{"compound": "Si2GeSn", "space_group": "Cm", "method": "PET-OMAD-S (machine-learned potential)", "V/N [Å³ per atom]": 19}
{"compound": "Zn2GeSiN4", "space_group": "Pm", "method": "DFT (PBEsol)", "θD from the mean sound velocity [K]": 609.5}
{"compound": "orthorhombic TiNbSiGe", "space_group": "Pmm2", "method": "AM05", "remark": "doubtful", "DOS within ~0.2 eV of EF [states/eV per atom]": 0.589, "average Fermi velocity [10⁵ m/s]": 4.634}
{"compound": "Pt4Cd", "space_group": "R-3m", "method": "DFT (LDA)", "DOS within ~0.2 eV of EF [states/eV per atom]": 1.196}
{"compound": "orthorhombic Ti2NbIr", "space_group": "Ama2", "method": "r²SCAN+D3(BJ)-ATM", "DOS within ~0.2 eV of EF [states/eV per atom]": 0.951}
{"compound": "rhombohedral BaPb2I6", "space_group": "R-3m", "method": "DFT (r2SCAN)", "CBM effective mass [m_e]": 0.40}
{"compound": "hexagonal Cu3O", "space_group": "P6322", "system": "constrained to the Cu3N lattice", "method": "DFT (r2SCAN)", "remark": "without LO-TO splitting", "top zone-centre optical mode [cm-1]": 420}
{"compound": "rhombohedral AuAlF6", "space_group": "R-3", "method": "SevenNet-0 (machine-learned potential)", "V/N [Å³ per atom]": 13}
{"compound": "orthorhombic Hf3Zr2TiAu3Cu3", "space_group": "Cmm2", "method": "SevenNet-0 (machine-learned potential)", "arithmetic mean of the Voigt and Reuss shear moduli [GPa]": 20.01, "E_Hill [GPa]": 57.03, "maximum phonon frequency at Γ (simulation cell) [cm-1]": 193.9, "E_mix (ref. HfTiAuCu and HfZrAuCu, both P4mm) [meV/atom]": 6.758, "Poisson's ratio from the Hill-averaged bulk and shear moduli": 0.425, "isotropic aggregate VP [km s⁻¹]": 3.581}
{"compound": "Ti3Ru", "space_group": "Immm", "method": "BEEF-vdW", "DOS within ~0.2 eV of EF [states/eV per atom]": 1.151, "average Fermi velocity [10⁵ m/s]": 2.625, "direction-averaged Drude plasma frequency [eV]": 4.236, "product of resistivity and electron mean free path, averaged over directions [10⁻¹⁶ Ω m²]": 8.989}
{"compound": "cubic Sc4C3", "space_group": "I-43d", "method": "DFT (r2SCAN)", "E_form [eV atom⁻¹]": -0.7}
{"compound": "rhombohedral RbIrSe2", "space_group": "R3m", "method": "revPBE0", "calculated direct band gap [eV]": 2.870}
{"compound": "hexagonal BaCdPb", "space_group": "P63/mmc", "method": "r²SCAN+SOC", "DOS within ~0.2 eV of EF [states/eV per atom]": 0.116}
{"compound": "trigonal TiMoS2Te2", "space_group": "P3m1", "method": "rVV10", "bulk modulus K [GPa]": 42}
{"compound": "tetragonal Sr3Lu2O5Te", "space_group": "P4/mmm", "system": "constrained to the Sr3Sc2O5Te lattice", "method": "DFT (r2SCAN)", "50th-percentile optical transition energy [eV]": 7.248}
{"compound": "Mg2V2O7", "space_group": "C2/m", "experiment": "Mg2V2O7 (P-1): volume 12.13 Å³/atom (diffraction)", "method": "DFT (r2SCAN)", "V/N [Å³ per atom]": 12}